DFT results

When orthorhombic Ba$_2$ZnS$_3$ (Pnma, no. 62) is calculated with r2SCAN, the volume is 27 Å³ per atom. In experiments on Ba2ZnS3 (Pnma), the volume is 26.74 Å³/atom (diffraction).
We ran r²SCAN+U on monoclinic Pb$_2$WO$_5$ (C2/m, no. 12) and found that its volume is 18 Å³ per atom.
We ran r²SCAN+rVV10 on alpha-Sr (no spin) and found that its volume is 56 Å³ per atom. Experimentally, Sr (Fm-3m) has a volume of 56.32 Å³/atom (diffraction).
When CdGaSbTe (R3m) is calculated with HSE06, the volume is 32 Å³ per atom.
When NaAg2SbO4 (P4122) is calculated with r2SCAN, the volume is 14 Å³ per atom.
When tetragonal HfNi$_2$Al$_5$ (I4/mmm, no. 139) is calculated with r2SCAN, the volume is 14 Å³ per atom.
We ran r²SCAN+U+rVV10 on ungemachite (K$_3$Na$_8$Fe(NO$_3$)$_2$(SO$_4$)$_6$·6H$_2$O) and found that its volume is 12 Å³ per atom. As measured, it has a volume of 12.60 Å³/atom (diffraction).
When rhombohedral Y$_2$InSe (R-3m, no. 166) is calculated with r²SCAN+rVV10, the volume is 26 Å³ per atom.
When cubic MgPdTe (F-43m, no. 216) is calculated with r2SCAN, the volume is 21 Å³ per atom.
We ran r²SCAN+rVV10 on rhombohedral RbTbSe$_2$ (R-3m, no. 166) and found that its volume is 30 Å³ per atom. In experiments on RbTbSe2 (R-3m), the volume is 30.37 Å³/atom (153 K, diffraction).
When monoclinic BiS$_2$ (C2/m, no. 12) is calculated with r²SCAN+D4, the volume is 24 Å³ per atom.
We ran r2SCAN on orthorhombic RbPrZnSe$_3$ (Cmcm, no. 63) and found that its volume is 31 Å³ per atom.